rocksalt CrN in Fm-3m, #225; PBE (remark: not the ground state; doubtful); V/N 9.1 Å³ per atom; vs expt.: volume = 8.92 Å³/atom (diffraction)
AlInPAs in R3m, #160, (11-20)-plane biaxial strain: +1.6%; PBE; V/N 25.5 Å³ per atom
SiO2 in P6222, -0.75% uniaxial strain along [0001]; PBE; V/N 14.0 Å³ per atom; vs expt.: unstrained SiO2 (P6222): volume = 13.23 Å³/atom (diffraction)
PbZn2Ge2 in I4/mmm; r2SCAN; V/N 20.3 Å³ per atom
Ba₃P₄ in Fdd2, #43; r2SCAN; V/N 30.3 Å³ per atom; vs expt.: volume = 29.74 Å³/atom (diffraction)
Pb₂ZrHfO₆ in Fm-3m, #225; revPBE; V/N 14.8 Å³ per atom
NaCuH₂S₂ in Pccm, #49; PET-OMat-S (machine-learned potential); V/N 16.8 Å³ per atom
LiPF4 in P-43m; PET-MAD-S 1.6 (machine-learned potential); V/N 13.2 Å³ per atom
TiMo in Cmmm, #65, (001)-plane biaxial strain: +1%; EAM (force field) (remark: doubtful: it relaxed to a cell whose proportions differ from the given one's by over 8%); V/N 16.7 Å³ per atom
CdZnSe2 in R-3m; PET-OMat-S (machine-learned potential); V/N 21.5 Å³ per atom
CdHgZnTe3 in P3m1; MS2; V/N 32.1 Å³ per atom
InCN2 in P63/mmc; PBEsol; V/N 14.2 Å³ per atom
Te₃O₄ in Pmmm, #47, at p = 4 GPa; MACE-MPA-0+D3(BJ) (machine-learned potential); V/N 20.2 Å³ per atom
TiMoTe4 in P-6m2, -1% uniaxial strain along [1-100]; rev-vdW-DF2; V/N 26.0 Å³ per atom
Li2RhAl in F-43m; MACE-MPA-0 (machine-learned potential); V/N 13.6 Å³ per atom; vs expt.: volume = 13.57 Å³/atom (diffraction)
Mn₂Fe₅Ni in Amm2, #38; MEAM (force field); V/N 11.8 Å³ per atom
Sc2Mn2N3Cl3 in P-6m2; PBE; V/N 16.2 Å³ per atom
InSb₂AlN₄ in P3m1, #156; PBE; V/N 16.2 Å³ per atom
Pb2SeTe in P4mm, +0.5% uniaxial strain along [001]; PBEsol; V/N 31.4 Å³ per atom
Ba2SrCaTi4O12 in I4/mmm, -2% biaxial strain in the (110) plane; rigid-ion Morse (force field); V/N 12.1 Å³ per atom
HgZnSb in P4/nmm, #129; r2SCAN; V/N 25.9 Å³ per atom
Li₃Mg in Fm-3m, #225; MACE-MPA-0 (machine-learned potential); V/N 20.4 Å³ per atom
C15 ZrFe₂; SevenNet-0 (machine-learned potential); V/N 14.6 Å³ per atom; vs expt.: volume = 14.83 Å³/atom (diffraction)
B1 NbC; PBEsol; V/N 11.0 Å³ per atom; vs expt.: volume = 11.16 Å³/atom (diffraction)
TlBPAs in R3m, #160, (11-20)-plane biaxial strain: -2%; PBEsol; V/N 19.3 Å³ per atom
PbTiNAs in P3m1; PBE; V/N 20.0 Å³ per atom
wurtzite MgTe, (0001)-plane biaxial strain: +2%; PET-OMat-S (machine-learned potential); V/N 35.3 Å³ per atom; vs expt.: unstrained MgTe (P63mc): volume = 33.00 Å³/atom (diffraction)
TaSi3C4 in Cm, +1% biaxial strain in the (100) plane; PET-OMat-S (machine-learned potential); V/N 11.1 Å³ per atom
4H-Ge; PBEsol; V/N 23.0 Å³ per atom; vs expt.: Ge (Fd-3m): volume = 22.63 Å³/atom (diffraction)
InScO3 in P63/mmc; PET-MAD-S 1.6 (machine-learned potential); V/N 12.8 Å³ per atom
W₅Mo₂ in Fmmm, #69, (001)-plane biaxial strain: +3%; PBE; V/N 16.6 Å³ per atom
RuCo₃Si₄ in R3, #146, (0001)-plane biaxial strain: -1.5%; PBE; V/N 11.4 Å³ per atom